Calculated properties

PBEsol predicts that Y3RhPd2Ga3 (space group P-62m) has an E_form of -0.90 eV atom⁻¹.
r²SCAN gives Si2N2O (space group Cmc21) an E_form of -1.88 eV atom⁻¹. In the lab, Si2N2O (Cmc21) shows a formation enthalpy of -888 kJ/mol (powder, 298.15 K, Knudsen-cell mass spectrometry).
BEEF-vdW predicts that MoCo8 (space group I4/mmm) (remark: doubtful: it includes the strain energy of another functional's geometry) has an E_form of 0.10 eV atom⁻¹.
r2SCAN+SOC predicts that Zr3TaPt2Ge4 (space group Cm) (remark: doubtful: it includes the strain energy of another functional's geometry) has an E_form of -0.76 eV atom⁻¹.
PET-OMAD-S (machine-learned potential) predicts that chalcopyrite MgSiAs2 has an E_form of -0.28 eV atom⁻¹.
PBEsol gives Mg4Zn3O7 (space group I4/mmm) an E_form of -2.16 eV atom⁻¹.
SCAN+rVV10 predicts that ordered CsFeI2.5Br0.5 (space group Cm) (remark: doubtful: it includes the strain energy of another functional's geometry) has an E_form of -1.18 eV atom⁻¹.
MS0 predicts that Sc3Ga (space group P6_3/mmc) (remark: doubtful: it includes the strain energy of another functional's geometry) has an E_form of -0.31 eV atom⁻¹.